First-principles data

Within PBEsol+D3(BJ), NaSr2O6I in R-3 (remark: without LO-TO splitting) is found to have a top zone-centre optical mode of 730 1/cm. Experiment gives NaSr2O6I (P21/c) a highest zone-centre phonon of 722 cm⁻¹ (powder, Raman).
Within optB88-vdW, HfV4Zr in #216 (in the unit cell of ZrV4W) is found to have a calculated bandgap of 0.00 eV.
YGe2TaO8 in #82 was studied in GGA-PBEsol (remark: doubtful), where its harmonic mean of the directional hole effective masses equals 1.533 m₀.
CdRuCaH6 in #8 was studied in LDA, where its calculated smallest direct gap equals 2.597 eV.
Within BEEF-vdW, BiSbO4 in #1 is found to have a formation energy of -1.24 eV/atom.
Within GGA-PBEsol, NbZnPt2 in P4/mmm is found to have a DOS near E_F (about ±0.2 eV) of 0.783 states/eV per atom, an average Fermi velocity of 3.300 10⁵ m/s, a polycrystalline shear modulus in the Voigt-Reuss-Hill approximation of 57.45 GPa, a VRH Young's modulus of 158.9 GPa, a c11 of 281.2 GPa and a c12 of 219.1 GPa.
Within HSE, Mo2TaNb2 in #139 is found to have a calculated bandgap of 0.00 eV.
Zn6MgSe5Te2 in #160 was studied in rev-vdW-DF2 (remark: doubtful: it includes the strain energy of another functional's geometry), where its formation energy equals -0.64 eV/atom.
SrBaSb2O4Cl2 in #38 was studied in r2SCAN+rVV10, where its volume equals 19.6 Å3/atom.
Within HSE, SnAgSc2 in #225 is found to have a volume of 21.2 Å3/atom.
Within r²SCAN, SrBi2Al2O7 in R32 is found to have a conduction-band effective mass of 0.87 m₀.
CaZn2O3 in P31m was studied in GGA-PBEsol, where its static ε_r equals 9.6.
CdGeP2 chalcopyrite was studied in r²SCAN, where its lowest q = 0 optical phonon frequency ν_opt (minus sign if imaginary) equals 64.74 1/cm.
Within MACE-MPA-0 (machine-learned potential), Al5Sb3As2 in #8 is found to have a K_0 of 60 GPa.
Within r²SCAN, dreyerite (VBiO4) is found to have a cell length a of 7.304 angstrom, a cell length c of 6.441 angstrom, a density of 6.262 g/cm³, a ⟨d_NN⟩ of 1.825 angstrom and an average bond length from Bi to its 8 closest atoms of 2.448 angstrom. In experiments on it, a = 7.303 Å (dreyerite, zircon type, single crystal, X-ray diffraction) and the density is 6.25 g/cm³ (dreyerite, X-ray).
Within HSE, AlGaCuTi in #47 is found to have a K_0 of 124 GPa.
Within GGA-PBEsol, W2NbHfN4 in #156 is found to have a lowest q = 0 optical phonon frequency ν_opt (minus sign if imaginary) of 62.78 1/cm.
Within r²SCAN, SrRuZnH6 in R3m (remark: without LO-TO splitting) is found to have a top zone-centre optical mode of 1940 1/cm.
Within HSE, Zn2AcPAs3N in #8 is found to have a calculated bandgap of 0.84 eV.
CoLaPoO6 in #149 was studied in PET-MAD-S 1.6 (machine-learned potential), where its volume equals 13.6 Å3/atom.
In3Na in #139 was studied in r²SCAN, where its volume equals 25.2 Å3/atom.
Cd2RaAs2 in #164 was studied in r²SCAN (remark: without LO-TO splitting), where its top zone-centre optical mode equals 163 1/cm.
SnBe2GeP2As2 in #5 was studied in HSE03, where its harmonic mean of the directional hole effective masses equals 0.211 m₀, its polycrystalline shear modulus in the Voigt-Reuss-Hill approximation equals 56.65 GPa, its VRH Young's modulus equals 137.0 GPa, its highest Γ-point phonon frequency of the simulation cell equals 578.2 1/cm, its mixing energy relative to BeSnPAs and BeGePAs in the I212121 structure equals 10.88 meV atom⁻¹ and its ν_VRH equals 0.209.
Ga12Ru3Fe in #38 (biaxially strained by +1.2% in the (001) plane) was studied in HSE, where its cell length a equals 6.725 angstrom, its length of lattice vector b equals 9.144 angstrom, its cell length c equals 9.002 angstrom, its density equals 7.174 g/cm³, its ⟨d_NN⟩ equals 2.427 angstrom and its shortest Ru–X distance (X in the first shell) equals 2.397 angstrom.